Calculated properties

compound	space group	system	functional	remark	result	expt.
HgZnSeTe	No. 160	ε_[0001] = -3%, uniaxial	Stillinger-Weber (force field)	-	strain-induced change in total energy 5.392 meV atom⁻¹; σ_uniaxial (tensile > 0) -2.000 GPa	-
LuFe₄P₁₂	No. 204	-	PET-OMat-S (machine-learned potential)	without LO-TO splitting	top zone-centre optical mode 404 cm-1	-
PdTeSe	No. 156	-	PBE+D2	-	DOS within ~0.2 eV of E_F 0.462 states/eV per atom	-
Hg₂ZnTe₃	No. 44	-	PBE+D3(BJ)	-	theoretical band gap E_g 0.00 eV	-
stumpflite (PtSb)	-	-	DFT (PBE)	-	calculated density 12.29 g cm⁻³; average nearest-neighbour interatomic distance 2.791 Å; a-axis lattice constant 4.218 Å; c 5.556 Å; avg. NN distance at the Sb site (6 neighbors) 2.804 Å	a = 4.13, c = 5.472 Å (NiAs type)
LaAlH₆	No. 166	+1% isotropic strain within the (0001) plane	DFT (PBE)	without LO-TO splitting	top zone-centre optical mode 1593 cm-1	-
rock-salt HfN	-	-	DFT (PBEsol)	doubtful: two programs disagree under PBEsol	volume per atom 11.4 Å³ per atom	volume = 11.53 Å³/atom (diffraction)
ZrSi₂O₆	No. 21	(100) in-plane biaxial strain of -4.5%, no out-of-plane cell relaxation	HSE06@PBE	-	theoretical band gap E_g 6.69 eV	-
PbCaHfSnO₆	No. 216	-	MACE-MPA-0+D3(BJ) (machine-learned potential)	-	lowest q = 0 optical phonon frequency ν_opt (minus sign if imaginary) -208.4 cm-1	-
CrFeHgZn	P4mm	-	SevenNet-0 (machine-learned potential)	not the ground state	volume per atom 14.7 Å³ per atom	-
TiNiGe half-Heusler	-	-	DFT (PBE)	-	volume per atom 15.2 Å³ per atom	-
Se	No. 152	-	DFT-LDA	doubtful: the gap is so narrow that the bands may be inverted	conduction-band effective mass 0.05 m_0	-
GeBi₄Te₇	No. 164	-	rev-vdW-DF2	-	a-axis lattice constant 4.389 Å; c 23.99 Å; calculated density 7.477 g cm⁻³; average nearest-neighbour interatomic distance 3.083 Å	a = 4.352 Å (hexagonal), density = 7.61 g/cm³ (hexagonal)
MnFe₃	No. 65	-	DFT (PBE)	-	a-axis lattice constant 2.806 Å; b lattice parameter 3.990 Å; c 8.043 Å; calculated density 8.204 g cm⁻³; average nearest-neighbour interatomic distance 2.439 Å	-
BeZnS₂	No. 156	-	PBE+D3(BJ)	without LO-TO splitting	top zone-centre optical mode 576 cm-1	-
t-HfO₂	-	-3% isotropic strain within the (001) plane	rSCAN	-	volume per atom 10.4 Å³ per atom	unstrained HfO2 (P21/c): volume = 11.53 Å³/atom (diffraction)
Li₆SiTe	No. 47	-	DFT (PBEsol)	-	E_form -0.34 eV atom⁻¹	-
cubic NaMgF₃	-	-	r²SCAN+rVV10	-	volume per atom 11.6 Å³ per atom	NaMgF3 (Pnma): volume = 11.29 Å³/atom (300 K, diffraction)
cubic perovskite BiGaO₃	-	-	DFT (PBEsol)	-	volume per atom 11.4 Å³ per atom	-
Sn₄S₂SeTe	No. 6	-1% isotropic strain within the (001) plane	rev-vdW-DF2	doubtful: the gap is so narrow that the bands may be inverted	conduction-band effective mass 0.24 m_0	-
PbCdSnTe₃	No. 8	-	DFT (PBEsol)	-	shortest Sn–X distance (X in the first shell) 3.081 Å; first-shell Sn bond distance (max.) 3.205 Å	-
wurtzite CdTe	-	-	Stillinger-Weber (force field)	-	volume per atom 34.0 Å³ per atom	CdTe (F-43m): volume = 34.01 Å³/atom (diffraction)
SrPbCuO₃	No. 44	P = 10 GPa	DFT (PBEsol)	-	volume per atom 13.4 Å³ per atom	-
Pd₂Ge	No. 194	-	revPBE	-	DOS within ~0.2 eV of E_F 0.569 states/eV per atom	-